Crystal & Space group & System & Method & Remark & Result & lab value \\
\hline
γ-CuCl & - & r2SCAN-optimized structure & HISS & - & calculated band gap 3.12 eV & band gap 3.4 eV \\
EuB6 & Pm-3m & - & RPBE & - & lattice parameter along the a axis 4.188 Å & a = 4.19 Å (CaB6 type, neutron powder diffraction) \\
CsBiGeS$_4$ & P2$_1$/c & - & SCAN & - & calculated band gap 2.13 eV & CsBiGeS4 (monoclinic): band gap 2.28 eV \\
BaY$_2$ZnO$_5$ & Pnma & - & r2SCAN+D3 & of the electrons alone, at long wavelengths & RI 2.05; optical anisotropy Δn 0.0211 & - \\
HgCdSBr & Cmmm & - & rev-vdW-DF2 & - & lattice parameter along the a axis 9.523 Å; unit-cell parameter b 16.726 Å; lattice constant c 5.503 Å & - \\
hexagonal Laves phase LaOs$_2$ & - & - & PBE0 & - & E$_f$ 0.00 eV per atom & - \\
monoclinic TlGaSe$_2$ & C2/c & r2SCAN+rVV10 optimized structure & an optimally tuned hybrid with spin-orbit coupling & - & calculated band gap 1.91 eV & band gap 1.93 eV \\
ZrGeTe$_4$ & Cmc2$_1$ & - & r2SCAN+rVV10 & - & volume 29.9 Å³/atom & volume 29.04 Å³/atom (150 K, diffraction) \\
Ca$_2$ZnSi$_2$O$_7$ & P$\bar{4}$2$_1$m & - & HSE06 & - & lattice parameter along the a axis 7.834 Å; lattice constant c 5.011 Å & a = 7.85, c = 5 Å (hardystonite, X-ray diffraction) \\
hexagonal LiIO$_3$ & - & - & r2SCANh & of the electrons alone, at long wavelengths & RI 1.81; optical anisotropy Δn 0.124 & refractive index 1.883 (hexagonal, at 633 nm), size of the birefringence 0.15 (α, single crystal, approximate, no - ne) \\
B1 NaBr & - & - & AM05 & - & calculated minimum direct energy gap 4.12 eV & band gap 7.5 eV (NaCl structure) \\
KCu$_4$AsS$_4$ & P2$_1$ & - & r2SCANh & - & lattice parameter along the a axis 6.530 Å; unit-cell parameter b 6.400 Å; lattice constant c 9.579 Å; lattice parameter β 103.38 ° & - \\
9R-BaRuO3 & R-3m & - & r2SCANh & - & calculated minimum direct energy gap 1.29 eV & - \\
greenockite (CdS) & - & - & revPBE+D3 & - & ω$_{max}$(Γ) with LO-TO splitting 299 1/cm & zone-centre LO phonon 306 cm⁻¹ (wurtzite, A1) \\
α-Zr & P6$_3$/mmc & - & revPBE & - & elastic modulus C$_{33}$ 160 GPa; elastic modulus C$_{44}$ 27.8 GPa; elastic modulus C$_{66}$ 41.4 GPa & C33 166 GPa (hexagonal, single crystal, 298 K), C44 33.4 GPa (experimental value quoted from Landolt-Börnstein), C66 35.5 GPa (hexagonal, single crystal, 298 K) \\
cubic NiSe$_2$ & - & - & r2SCAN+D3 & - & lattice parameter along the a axis 5.982 Å & a = 5.96 Å (pyrite) \\
Cr2GeC MAX phase & P63/mmc & - & LAK & - & E$_f$ 0.08 eV per atom & - \\
Pb5S2I6 & C2/m & - & SCAN & - & lattice parameter along the a axis 14.608 Å; unit-cell parameter b 4.466 Å; lattice constant c 14.842 Å; lattice parameter β 98.41 ° & a = 14.338, b = 4.437, c = 14.552 Å (single crystal, single-crystal X-ray diffraction, on the paper's own axes) \\
CsHoZnTe$_3$ & Cmcm & - & r2SCAN0 & - & E$_f$ -1.43 eV per atom & - \\
rock salt InTe & - & - & HSE06 & the same as its TO mode, since it is a metal in this method & ω$_{LO}$(Γ) 79.3 1/cm & - \\
InSb$_2$S$_4$Cl & C2/m & - & r2SCAN+rVV10, corrected for spin-orbit coupling & - & E$_f$ -0.61 eV per atom & - \\
tetragonal CsAuCl$_3$ perovskite & - & r2SCAN+rVV10 optimized structure & GLLB-SC & - & calculated band gap 0.94 eV & - \\
D022 TiAl3 & I4/mmm & - & MS2 & - & volume 15.7 Å³/atom & - \\
SrGa$_2$O$_4$ & P2$_1$/c & - & RPBE & - & E$_f$ -2.08 eV per atom & - \\
SbSeI & Pnma & r2SCAN+rVV10 optimized structure & mBJ & - & calculated band gap 1.76 eV & band gap 1.7 eV (powder, diffuse reflectance) \\
wurtzite BeO & - & - & HSEsol & - & ω$_{max}$(Γ) with LO-TO splitting 1132 1/cm & zone-centre LO phonon 1085 cm⁻¹ (wurtzite, single crystal, A1) \\
LuNi$_2$B$_2$C & I4/mmm & - & vdW-DF3-opt2 & - & volume 10.4 Å³/atom & - \\
rock salt UN & - & - & BLYP & - & spin moment per U atom 1.21 μ_B & ordered moment 0.75 μB (rocksalt, for U, neutron diffraction) \\
FeSi$_2$ & Cmce & - & r2SCAN0 & - & θ$_{Debye}$ 750 K & Debye temperature 630 K (0 K, calorimetric, heat capacity) \\
NdN & Fm$\bar{3}$m & - & BLYP & - & E$_f$ -1.34 eV per atom & formation enthalpy -327 kJ/mol (rock salt) \\
rock-salt SrSe & Fm-3m & - & PBEsol & - & bulk modulus 45 GPa & bulk modulus 45.2 GPa (powder) \\
AlB2-type VB$_2$ & - & - & BEEF-vdW, with its ensemble's spread & - & E$_f$ -0.74 eV per atom & formation enthalpy -203.76 kJ/mol, or -0.70394 eV/atom (298 K) \\